Calculated properties

crystal  symmetry  case  theory  volume [Å3/atom]  experimental value
hexagonal Mg2Ni  P6222  at 15 GPa  DFT-r2SCAN  14  Mg2Ni (P6222) at ambient pressure: volume 17.17 Å³/atom (diffraction)
In3GaSe2S2  P3m1  +1.5% biaxial strain in the (0001) plane  PBE+D3(BJ)  27  -